First-principles data

compound  symmetry  case  method  remark  result  lab value
InSc$_{2}$Y$_{3}$N$_{6}$  P2/m  -  GGA-PBE  -  calculated maximum gap around the Fermi energy 0.572 eV; calculated E$_{gap}$ (HOMO-LUMO) 0.572 eV  -
BiSbTe$_{3}$  Cm  2D slab, 1 layer  PBE+D3(BJ)  -  ΔH$_{f}$ -0.09 eV per atom  -
tetragonal γ-AlLiO$_{2}$  -  (001) slab, 4.7 Å film  GGA-PBEsol  -  calculated E$_{g}$^dir 3.533 eV  -
Li2MgAg4Zn  R-3m  (10-10) surface, 3.9 Å film  PET-OMAD-S (machine-learned potential)  -  γ$_{surf}$ 0.98 J/m2  -
Co2P  Pnma  (010) surface, 6.9 Å film  GGA-PBEsol  -  average distance from each atom to its closest neighbor 2.175 angstrom; film thickness (nucleus to nucleus) 5.283 angstrom; shortest interatomic contact 2.148 angstrom  -
ordered Hf$_{0.25}$Zr$_{0.75}$N  Imm2  Cl substitutional on N (Cl$_{\mathrm{N}}$) (next to 2 Hf and 4 Zr), 6.25% Cl  LDA  -  average DOS within approximately ±0.4 eV of the Fermi level 0.287 states/eV per atom  -
FeVS2Te2  Cm  sheet, 2 layers  PBE+D3(BJ)  -  magnetic moment 0.16 Bohr magnetons per atom  -
TiAgSc$_{2}$N$_{4}$  P$\bar{6}$m2  -  GGA-PBEsol  -  a 3.578 angstrom; c-axis length 9.202 angstrom  -
tetragonal Zn$_{2}$BaAs$_{2}$  -  (101) slab, 11.7 Å film  PET-MAD-S 1.6 (machine-learned potential)  -  γ$_{surf}$ 0.65 J/m2  -
NiPtGe  Pmmn  -  PET-MAD-S 1.6 (machine-learned potential)  -  mean atomic volume 13.9 Å^3/atom  -
Sn2GeSi  R3m  (11-20) surface, 6.4 Å film, hydrogen-capped  r²SCAN+D3(BJ)  -  IP 4.80 eV  -
HfTiGe2Si2  F222  (110) surface, 6.5 Å film  GGA-PBEsol  -  average distance from each atom to its closest neighbor 2.484 angstrom; film thickness (nucleus to nucleus) 6.072 angstrom; shortest interatomic contact 2.431 angstrom  -
hcp Ag  P6$_{3}$/mmc  (0001) slab, 4.7 Å film  RPBE  doubtful: it includes the strain energy of another functional's geometry  γ$_{surf}$ 0.55 J/m2  Ag (Fm-3m): mean surface energy 1.14 J/m² (crystal-vapour)
L12 Ni$_{3}$Cu  -  (111) slab, 4.0 Å film  r²SCAN  doubtful  work function φ 4.96 eV  -
Ga$_{4}$NPAs$_{2}$  I$\bar{4}$  Si substitutional on N (Si$_{\mathrm{N}}$), 1 in 4  GGA-PBE  doubtful: it includes the strain energy of another functional's geometry  substitution energy 1.18 eV  -
ordered Ge$_{0.25}$Si$_{0.75}$O$_{2}$  C2/m  F substitutional on O (F$_{\mathrm{O}}$) (site 1 of 3), 1 in 24  GGA-PBEsol  -  calculated maximum gap around the Fermi energy 2.833 eV; calculated E$_{gap}$ (HOMO-LUMO) 0.000 eV  -
NbTe4  P4/mcc  -  GGA-PBE  -  a 6.620 angstrom; c-axis length 6.930 angstrom; density 6.598 g cm⁻³; average distance from each atom to its closest neighbor 2.902 angstrom; mean Nb–neighbor distance (8 nearest neighbors) 2.902 angstrom  a = 6.494 Å (powder X-ray diffraction)
Bi$_{8}$PdPt$_{3}$  R$\bar{3}$  (0001) slab, 3.9 Å film  GGA-PBE  -  average distance from each atom to its closest neighbor 2.934 angstrom; film thickness (nucleus to nucleus) 1.853 angstrom; shortest interatomic contact 2.930 angstrom  -
Hf3SeS5  -  sheet  r²SCAN  -  EA 5.07 eV  -
ordered In$_{0.4}$Ga$_{0.2}$Al$_{0.4}$As  R3m  (11$\bar{2}$0) slab, 6.2 Å film  r²SCAN  -  γ$_{surf}$ 0.71 J/m2  -
D022 VNi3  I4/mmm  (100) surface, 5.3 Å film  GGA-PBE  -  average distance from each atom to its closest neighbor 2.440 angstrom; film thickness (nucleus to nucleus) 3.428 angstrom; shortest interatomic contact 2.434 angstrom  -
Cd2PbHg3S3Se3  P31m  -  r²SCAN  -  average electron effective mass 0.10 m₀  -
SeS$_{2}$  C2  -  PBE+D4  -  average electron effective mass 0.31 m₀  -
TiIrO4  Cmmm  neutral O vacancy (next to 1 Ir and 2 Ti), 24-atom cell  LDA  -  average outward displacement of the defect's nearest neighbors -0.051 angstrom; largest host-atom relaxation distance 0.485 angstrom  -
SiGeN$_{2}$O  P2$_{1}$  (100) slab, 4.8 Å film  r²SCAN  -  EA 3.80 eV  -
Fe$_{6}$LiGe$_{4}$  R$\bar{3}$m  -  GGA-PBEsol  doubtful  spin polarisation near the Fermi level -37.86 %  -
PbNa  P4/mmm  (110) slab, 11.9 Å film  GGA-PBE  -  work function φ 3.14 eV  -
ZnGePAs  R3m  (11-20) surface, 5.9 Å film  GGA-PBEsol  -  average distance from each atom to its closest neighbor 2.315 angstrom; film thickness (nucleus to nucleus) 4.405 angstrom; shortest interatomic contact 2.230 angstrom  -
HfO$_{2}$  Pca2$_{1}$  (100) slab, 7.8 Å film  LDA  doubtful: it includes the strain energy of another functional's geometry  γ$_{surf}$ 1.84 J/m2  -
ordered PbS$_{0.6}$Se$_{0.2}$Te$_{0.2}$  R3m  (11$\bar{2}$0) slab, 8.6 Å film  r²SCAN  doubtful: it includes the strain energy of another functional's geometry  γ$_{surf}$ 0.27 J/m2  -
HfZr  P-6m2  (11-20) surface, 9.5 Å film  GGA-PBEsol  -  γ$_{surf}$ 1.92 J/m2  -
YSc2N3  Immm  -  PET-OMat-S (machine-learned potential)  -  lowest optical phonon frequency at Γ (imaginary shown as negative) 144.9 cm^-1  -